First-principles data

With HISS, we obtain for Mg6SSe2Te3 (Pm) a theoretical band gap of 3.16 eV.
When unstrained TiSe2 (1T, normal state (1x1x1), P-3m1) is measured, the band gap is 0.08 eV (300 K, ARPES). Calculations on 1T-titanium(IV) selenide (applied [1-100]–[0001] shear of +3%) with HSE06+D3(BJ) yield a theoretical band gap of 0.00 eV.
Calculations on ordered In0.25Al0.75Sb0.25As0.75 (P3m1) ((10-10) plane strained biaxially by +1.5%) with HSE yield a theoretical band gap of 0.97 eV.
When MnPt (P4/mmm) is measured, the band gap is 0 eV (metallic, no gap). With HSEsol, we obtain for platinum manganese (Pmma) (remark: not the ground state; doubtful) a theoretical band gap of 0.00 eV.
Calculations on HfSeH2 (Pmn21) with LDA (VWN) yield a theoretical band gap of 0.00 eV.
Calculations on Ag3VS2Te2 (Cmm2) with LDA+U yield a theoretical band gap of 0.62 eV.
With DD-PBE0, we obtain for KC2O2 (C2/m) (on the lattice of RbC2O2) a theoretical band gap of 6.28 eV.
With HSE, we obtain for Hf2Ti2CN3 (Pmmm) (cell parameters taken from Hf2Zr2CN3) a theoretical band gap of 0.00 eV.